Simulation summary

DFT (PBEsol) run on AlCl₃ in R3̄c, rhombohedral finished: ΔH_f = -1.47 eV atom⁻¹ [experiment: AlCl3 (C2/m): formation enthalpy = -704.3 kJ/mol, or -1.825 eV/atom (298.15 K, evaluated thermochemical table)]